First-principles data

With DFT-PBEsol, we obtain for Ti$_{2}$TaCu$_{6}$ (P6/mmm, #191) an elastic stiffness coefficient c$_{33}$ of 307.9 GPa, an elastic stiffness coefficient c$_{44}$ of 51.44 GPa, a Poisson's ratio (Voigt–Reuss–Hill average) of 0.303, a longitudinal sound velocity v$_{l}$ (polycrystalline) of 5.380 km/s, a transverse sound velocity v$_{t}$ of the polycrystalline aggregate of 2.862 km/s and a Debye temperature derived from elastic moduli of 405.3 K.
With DFT-PBEsol, we obtain for Au$_{4}$CuSi (Cmmm, #65) a bulk modulus of 163 GPa.
Calculations on 2H-NbS2 (P63/mmc) (+1.2% biaxial strain in the (0001) plane) with BEEF-vdW yield a theoretical band gap E$_{g}$ of 0.00 eV. Experimentally, unstrained NbS2 (P63/mmc) has a band gap of 0 eV (a metal, no gap).
With DFT-PBEsol, we obtain for NbTiSi$_{4}$ (Amm2, #38) a bulk modulus of 154 GPa.